Calculations on AgBC4N4 (space group P-43m) (+1.6% uniaxial strain along [001], other dimensions held) with LDA yield a mean electron mass of 2.87 m_e.
With mBEEF, we obtain for ScNaCs2Cl6 double perovskite (space group Fm-3m) (+2% equibiaxial strain in (001)) a volume of 31 Å³/atom.
With r2SCAN, we obtain for Ba3PbO4 (space group Amm2) a computed smallest direct gap of 2.827 eV.
With r2SCAN, we obtain for ordered In0.5Ga0.25Al0.25Sb (space group Amm2) (remark: doubtful: the gap is so narrow that the bands may be inverted) a hole mass (harmonic mean over directions) of 0.055 m_e.
Calculations on C8H10 (space group P2_1/c) (pressurized to 1 GPa) with rVV10 (remark: doubtful) yield a hole mass (harmonic mean over directions) of 4.264 m_e.
Calculations on Pd4AuLu (space group F-43m) with MS0 yield a volume of 17 Å³/atom.
With PBEsol, we obtain for CoP2 (space group Pa-3) an energy of formation of -0.4 eV/atom.
Calculations on CdBaPF (space group P4/nmm) with r2SCAN yield a computed band gap of 1.4 eV.
In the lab, unstrained MnB (Pnma) shows a saturation moment per atom of 0.96 μB (0 K). Calculations on FeB-type MnB (space group Pnma) (+1.5% biaxial strain in (010), no Poisson relaxation) with r2SCAN-L yield a net moment of 1.0 μB/atom.
Calculations on Al4Co2TaTi (space group Pmm2) with PET-OMat-S (machine-learned potential) yield a volume of 14 Å³/atom.
Calculations on Mg8SeTe7 (space group Fmm2) (+1.5% biaxial strain in the (100) plane) with HSE06 yield a lattice constant a of 8.926 Å, a lattice constant b of 18.36 Å, a lattice constant c of 12.96 Å, a density of 3.648 g/cm³, a mean distance to the nearest neighbour of 2.741 Å and a shortest distance from Se to its first shell of neighbours of 2.623 Å.
Calculations on ordered Cu2HgSi0.5Ge0.5S4 (space group Amm2) with PBEsol (remark: doubtful: the gap is so narrow that the bands may be inverted) yield a hole mass (harmonic mean over directions) of 0.194 m_e.
Experiment gives Ga2Se3 (Cc) a = 6.66 Å (diffraction structure determination, on the paper's own axes). Calculations on monoclinic Ga2Se3 (uniaxial strain ∥ [010]: +0.5%) with HSE06 yield a lattice constant a of 6.726 Å, a lattice constant b of 11.91 Å, a lattice constant c of 6.691 Å, a density of 4.915 g/cm³, a mean distance to the nearest neighbour of 2.386 Å and a shortest distance from Ga to its first shell of neighbours of 2.337 Å.
With r2SCAN+rVV10, we obtain for Ga2Fe2O5 (space group P-3m1) (ferromagnetically ordered) a density of states within about 0.4 eV of the Fermi level of 0.230 states/eV per atom, a spin polarisation near the Fermi level of -85.24 % and a largest spin moment on one atom of 3.663 μB.
With r2SCAN+D3(BJ), we obtain for C2H4O2SSe (space group Pc) (pressurized to 3 GPa) a mean electron mass of 0.87 m_e.
Calculations on C10H24As2O4 (space group C2/m) with RS-DDH yield a computed smallest direct gap of 6.684 eV.
With optPBE-vdW, we obtain for TiSb3P (space group Pm) (uniaxial strain ∥ [010]: +3%) a volume of 25 Å³/atom.
Calculations on SnTaZrS6 (space group Cm) with r2SCAN+D3(BJ) yield an energy of formation of -1.2 eV/atom.
With DD-r2SCANH, we obtain for rhombohedral AlBiO3 (space group R3c) (+1% biaxial strain in (11-20), no Poisson relaxation) a computed smallest direct gap of 4.901 eV.
With r2SCAN+D3(BJ), we obtain for C14H12Cl6Si2 (space group P-1) (+1.5% equibiaxial strain in (001)) an energy relative to the unstrained cell of 0.253 meV/atom and a mean in-plane stress, positive in tension of 0.288 GPa.
With HSE06+D3(BJ), we obtain for C22H15Cl2O6P (space group P1) a computed smallest direct gap of 4.591 eV.
In experiments on unstrained MnFe2Sn (P63/mmc), the saturation moment per atom is 1.468 μB (polycrystal, 10 K). Calculations on MnFe2Sn (space group P4/mmm) (on the lattice of MnFe2Al) with PBEsol (remark: doubtful) yield a net moment of 0.2 μB/atom.
With r2SCAN+rVV10, we obtain for MoVSnS6 (space group P3m1) (pressurized to 2 GPa) a density of states within about 0.2 eV of the Fermi level of 0.282 states/eV per atom, a spin polarisation near the Fermi level of 53.06 % and a largest spin moment on one atom of 1.275 μB.
With LDA, we obtain for Pt7V (space group Fm-3m) (remark: doubtful) a net moment of 0.1 μB/atom.
Calculations on Al4B3As7 (space group Imm2) with SCAN (remark: doubtful: it includes the strain energy of another functional's geometry) yield an energy of formation of -0.2 eV/atom.
With PBEsol, we obtain for Pb4SnSeTe4 (space group I4/mmm) an elastic constant C33 of 128.3 GPa, an elastic constant C44 of 15.12 GPa, a median energy of the optical transitions of 1.853 eV, a Poisson's ratio (Hill average) of 0.251, a longitudinal speed of sound in a polycrystal of 3.236 km/s and a transverse speed of sound in a polycrystal of 1.867 km/s.
Calculations on C4H9NO2Se (space group P-1) (uniaxial strain ∥ [010]: +0.5%) with r2SCAN+D3(BJ) yield an energy relative to the unstrained cell of 0.057 meV/atom and a uniaxial stress, positive in tension of 0.251 GPa.
Calculations on kesterite ZnCu2GeTe4 (pressurized to 1.5 GPa) with r2SCAN yield a volume of 26 Å³/atom.
With r2SCAN, we obtain for Fe3Co3Pt2 (space group Fmmm) (-2.25% biaxial strain in the (010) plane) (remark: doubtful: it relaxed to a cell whose proportions differ from the given one's by over 8%) a volume of 12 Å³/atom.
With HSE12s, we obtain for CdAgCe (space group P-62m) (using the CeCuCd cell parameters) a density of states within about 0.2 eV of the Fermi level of 0.891 states/eV per atom.
With r2SCAN, we obtain for Cu2AgAsTe3S (space group Cm) a volume of 26 Å³/atom.
With r2SCAN, we obtain for Mg6HgTe7 (space group I-4m2) a mean electron mass of 0.26 m_e.